{"compound": "Ta2TiNb12", "space_group": "I4/m", "system": "-0.75% uniaxial strain along [001]", "method": "r²SCAN", "volume [Å³/atom]": 18}
{"compound": "C8H12", "space_group": "C2/c", "system": "at 6 GPa", "method": "HSE06+D3(BJ)", "volume [Å³/atom]": 6, "experimental value": "C8H12 (C2/c) at ambient pressure: volume = 7.89 Å³/atom (133 K, diffraction)"}
{"compound": "β1-Cu3Al", "space_group": "Fm-3m, cubic", "method": "SevenNet-0 (machine-learned potential)", "volume [Å³/atom]": 12}
{"compound": "SrCa3Zr2S4Te4", "space_group": "Amm2, orthorhombic", "method": "GGA-PBEsol", "volume [Å³/atom]": 27}
{"compound": "LiZrNiIn", "space_group": "P4_222, tetragonal", "method": "MACE-MPA-0 (machine-learned potential)", "volume [Å³/atom]": 17}
{"compound": "Hf3RhFe2Al3", "space_group": "P-62m, hexagonal", "method": "r²SCAN", "volume [Å³/atom]": 16}
{"compound": "Mg3Zn3Se4Te2", "space_group": "P3m1, trigonal", "method": "r2SCANh", "volume [Å³/atom]": 26}
{"compound": "Ga2TeSe", "space_group": "P63mc", "method": "r2SCAN+D3(BJ)", "volume [Å³/atom]": 27}
{"compound": "BaSrBi4O8", "space_group": "Cm", "method": "r2SCAN+D3(BJ)", "volume [Å³/atom]": 18}
{"compound": "Na2TiN2", "space_group": "P-3m1, trigonal", "method": "HISS", "volume [Å³/atom]": 15}
{"compound": "SnPt2S2Se4", "space_group": "P3m1, trigonal", "method": "rev-vdW-DF2", "volume [Å³/atom]": 22}
{"compound": "K2NiF4-type Ba2ZrO4", "system": "uniaxial strain ∥ [001]: +2%", "method": "r²SCAN", "volume [Å³/atom]": 17, "experimental value": "unstrained Ba2ZrO4 (I4/mmm): volume = 17.16 Å³/atom (diffraction)"}
{"compound": "Co3AgAl4", "space_group": "P4/mmm, tetragonal", "system": "at p = 6 GPa", "method": "AM05", "volume [Å³/atom]": 12}
{"compound": "BaAu3Ge", "space_group": "I4mm, tetragonal", "method": "r²SCAN", "volume [Å³/atom]": 23}
{"compound": "cobalt digermanide", "space_group": "Cmce, orthorhombic", "system": "under biaxial strain of +1.5% in the (100) plane", "method": "GGA-PBEsol", "volume [Å³/atom]": 14}
{"compound": "Re2GaC", "space_group": "P63/mmc", "method": "GGA-PBEsol", "volume [Å³/atom]": 12}
{"compound": "alpha-ZrCr2", "system": "under biaxial strain of +1.5% in the (111) plane", "method": "PET-OMAD-S (machine-learned potential)", "volume [Å³/atom]": 15, "experimental value": "unstrained ZrCr2 (Fd-3m): volume = 15.65 Å³/atom (diffraction)"}
{"compound": "Hf2TaWCr8", "space_group": "P-4m2, tetragonal", "method": "MACE-MPA-0 (machine-learned potential)", "volume [Å³/atom]": 14}
{"compound": "MnPdNiGa", "space_group": "I-4m2", "system": "+2% biaxial strain in the (001) plane", "method": "GGA-PBEsol", "volume [Å³/atom]": 13}
{"compound": "C4H8N10O8", "space_group": "P-1, triclinic", "system": "at p = 1 GPa", "method": "rVV10", "volume [Å³/atom]": 9, "experimental value": "C4H8N10O8 (P-1) at ambient pressure: volume = 9.79 Å³/atom (296 K, diffraction)"}
{"compound": "MnPbSb2O8", "space_group": "Cmmm", "method": "r2SCAN+rVV10", "volume [Å³/atom]": 12}
{"compound": "Co3Ni2AgIn2", "space_group": "R3m, rhombohedral", "method": "HSE", "volume [Å³/atom]": 15}
{"compound": "BaAg2Bi4", "space_group": "Cmmm", "method": "r2SCAN+D3(BJ)", "volume [Å³/atom]": 30}
{"compound": "IrNiGe2Si2", "space_group": "R-3m", "method": "MACE-MPA-0 (machine-learned potential)", "volume [Å³/atom]": 16}
{"compound": "VTi2Si2C5", "space_group": "P3m1", "method": "AM05", "volume [Å³/atom]": 11}
{"compound": "IrMn", "space_group": "P4/mmm", "method": "LDA", "volume [Å³/atom]": 12, "experimental value": "volume = 13.53 Å³/atom (diffraction)"}
{"compound": "Y2AgZn4Ga3", "space_group": "P-4m2, tetragonal", "method": "HISS", "volume [Å³/atom]": 19}
{"compound": "scandia", "space_group": "R3m, rhombohedral", "method": "GGA-PBEsol", "volume [Å³/atom]": 12, "experimental value": "Sc2O3 (Ia-3): volume = 11.96 Å³/atom (diffraction)"}
{"compound": "Ti8Fe6IrPt", "space_group": "I4/mmm, tetragonal", "method": "PET-OMat-S (machine-learned potential)", "volume [Å³/atom]": 14}
{"compound": "HfFePtSi2", "space_group": "I-4m2, tetragonal", "method": "r2SCAN-L", "volume [Å³/atom]": 15}
{"compound": "TiMoPtSi3", "space_group": "Amm2, orthorhombic", "method": "GGA-PBEsol", "volume [Å³/atom]": 14}
{"compound": "Cu2SnSiCl12", "space_group": "P-1", "method": "r²SCAN", "volume [Å³/atom]": 25}